Cu7Ag (P-6m2), -0.75% biaxial strain in the (10-10) plane | EAM (force field) | mean atomic volume: 12.5 Å3/atom
LuPdAl (Pnma) | r2SCAN | mean atomic volume: 18.8 Å3/atom
C3Se8 (P-1), at 2 GPa | r2SCAN+D3(BJ) | mean atomic volume: 21.4 Å3/atom
D019 MoIr3 | r2SCAN-L | mean atomic volume: 14.7 Å3/atom [observed: volume 14.29 Å³/atom (diffraction)]
Mg2Ta2O7 (C2/m), -1.5% uniaxial strain along [100] | PBEsol | mean atomic volume: 13.5 Å3/atom
Fe6PtPd (Fm-3m), +0.5% uniaxial strain along [001] | MS2 | mean atomic volume: 12.8 Å3/atom
Cu2In3Sn2 (C2/m) | HSE12 | mean atomic volume: 21.8 Å3/atom
Mg4CuGa (I422), at 2 GPa | PBEsol | mean atomic volume: 18.2 Å3/atom